Simulation summary

| compound | space group | case | functional | remark | result | observed |
|---|---|---|---|---|---|---|
| Ruddlesden-Popper Sr2SnO4 | I4/mmm | - | HSE06 hybrid DFT | - | length of lattice vector a 4.059 angstrom; length of lattice vector c 12.61 angstrom; mass density 5.719 g/cm³; average nearest-neighbor distance 2.144 angstrom; average Sr nearest-neighbor distance 2.404 angstrom | a = 4.037, c = 12.53 Å (K2MgF4 type) |
| layered LiCrO2 | - | - | WC | not the ground state | largest local magnetic moment (spin contribution) 2.687 Bohr magnetons | ordered moment 2.68 μB (for Cr, give or take 0.13) |
| Mg2FeGa3 | Cmcm | - | PET-OMat-S (machine-learned potential) | - | minimum optical phonon frequency ω_min at the Γ point (imaginary modes negative) 63.80 1/cm | - |
| BiInSb2Te6 | - | As substituting for Te (next to 1 In and 2 Sb) in a sheet, 1 in 12 | DFT (PBEsol) | doubtful | net spin magnetisation per cell 0.307 Bohr magnetons; largest local magnetic moment (spin contribution) 0.021 Bohr magnetons | - |
| Ni5Ge | Cmme | (110) surface, 8.1 Å film | HSEsol | - | net spin moment 0.59 Bohr magnetons per atom | - |
| NbMo4SSe9 | - | neutral Se vacancy (site 2 of 5) in a sheet, 30-atom cell | r2SCAN+SOC | doubtful | WF 5.50 eV | - |
| ScNbPd6 | P4/mmm | neutral Nb vacancy, 32-atom cell, from the pure elements | rMS-RPBEl | doubtful: it includes the strain energy of another functional's geometry | defect formation energy 2.39 eV | - |
| ZrTaSi(100) surface | P4/nmm | 3.8 Å slab | r2SCAN meta-GGA | - | average nearest-neighbor distance 2.630 angstrom; slab thickness between the outermost nuclei 1.930 angstrom; shortest interatomic distance 2.625 angstrom | - |
| NaNpCO5 | Pmn21 | neutral O vacancy (V_{O}) (site 3 of 4), 32-atom simulation cell, with respect to the elemental phases | r2SCAN meta-GGA | doubtful: it includes the strain energy of another functional's geometry | defect formation energy 5.06 eV | - |
| Pt5PbSi | P4/mmm | neutral Pb interstitial (Pb_{i}), 28-atom simulation cell, with respect to the elemental phases | DFT (PBEsol) | - | defect formation energy 4.04 eV | - |
| Tl2CdGeSe4 | I-42m | - | DFT (PBEsol) | - | conduction-band effective mass 0.46 m₀ | - |
| ordered In0.75Ga0.25Se | P3m1 | - | PET-OMat-S+D3(BJ) (machine-learned potential) | - | bulk elastic modulus 27 GPa | - |
| Cs2Al2As2O9 | P-1 | substitutional Sn impurity at the As site (Sn_{As}), site fraction 1/8 | r2SCAN meta-GGA | - | calculated largest spacing between adjacent energy levels near the Fermi level 3.401 eV; calculated occupied-unoccupied gap 0.926 eV | - |
| Sb2Se2Te | R3m | Ir substituting for Sb (next to 6 Se), 1 in 14 | optB88-vdW | - | ΔE_sub 0.73 eV | - |
| CaLaPd2As2 | P-3m1 | neutral As vacancy (V_{As}), 24-atom simulation cell, with respect to the elemental phases | PET-OMAD-S (machine-learned potential) | - | defect formation energy 2.70 eV | - |
| SnSe2 | R-3m | two-dimensional crystal, 5 layers thick | rVV10 | - | DOS near EF (about ±0.2 eV) 0.256 states/eV per atom | - |
| Mg6ZnIn2(10-10) surface | P-62m | 21.0 Å slab | r2SCAN meta-GGA | - | average nearest-neighbor distance 2.883 angstrom; slab thickness between the outermost nuclei 19.02 angstrom; shortest interatomic distance 2.759 angstrom | - |
| Mn3RhN | P-4m2 | substitutional Co impurity at the Rh site (Co_{Rh}), site fraction 1/8 | PET-OMat-S (machine-learned potential) | doubtful | ΔE_sub 0.63 eV | - |
| Ag2Al6AsP3Te4 | Fmm2 | - | HISS | doubtful: it includes the strain energy of another functional's geometry | mixing enthalpy with respect to P-4m2 AgAl3As2Te2 and P-4m2 AgAl3P2Te2 0.963 meV per atom | - |
| Pd3Ni | I4/mmm | (100) surface, 7.6 Å film | MEAM (force field) | - | surface energy 1.72 J m⁻² | - |
| MnIr5 | - | slab cut parallel to the (010) plane, thickness ~11 Å, Pt replacing the outermost Ir atoms | DFT-LDA | - | net spin moment 0.46 Bohr magnetons per atom | - |
| Y2Sc4AlN7 | R-3m | neutral N vacancy (V_{N}) (site 2 of 4), 42-atom simulation cell, with respect to the elemental phases | r2SCAN meta-GGA | - | defect formation energy 3.78 eV | - |
| SrNi4Cu8 | C2/m | substitutional Zn impurity at the Ni site (Zn_{Ni}), site fraction 1/8 | HSE06 hybrid DFT | - | DOS near EF (about ±0.4 eV) 0.326 states/eV per atom | - |
| wolframite-type InNbO4 | - | substitutional La impurity at the Nb site (La_{Nb}), site fraction 1/4 | PET-OMat-S (machine-learned potential) | - | ΔE_sub 3.21 eV | - |
| HfPt9Sn2 | P4/mmm | substitutional Au impurity at the Pt site (Au_{Pt}) (site 3 of 4), site fraction 1/36 | DFT (PBEsol) | - | DOS near EF (about ±0.4 eV) 0.281 states/eV per atom | - |
| Y2PtTe | - | (11-20) film, about 12 Å thick (on the ordered crystal's own axes), with Pd for the outermost Pt | r2SCAN meta-GGA | - | WF 3.33 eV | - |
| Ta5Mo2 | I4/mmm | (001) surface, 11.4 Å film | HSE06 hybrid DFT | - | WF 4.19 eV | - |
| Nb2PtSi2 | P4/mbm | neutral antisite Si on the Pt sublattice (Si_{Pt}), simulation box of 30 atoms | optB86b-vdW | - | DOS near EF (about ±0.4 eV) 0.559 states/eV per atom | - |
| K6MnTe4 | P63mc | - | SOGGA | - | largest local magnetic moment (spin contribution) 4.208 Bohr magnetons | - |
| CoNiCu2 | P3m1 | - | MS-B86bl | - | DOS near EF (about ±0.4 eV) 0.679 states/eV per atom; spin polarization near EF -53.32 %; largest local magnetic moment (spin contribution) 1.857 Bohr magnetons | - |
| Ti2TaWAl8 | Pm | - | DFT (PBEsol) | - | DOS near EF (about ±0.4 eV) 0.539 states/eV per atom | - |
| ordered In0.5Ga0.5As0.5Sb0.5(110) surface | P2221 | 4.3 Å slab | r2SCAN meta-GGA | - | EA 3.73 eV | - |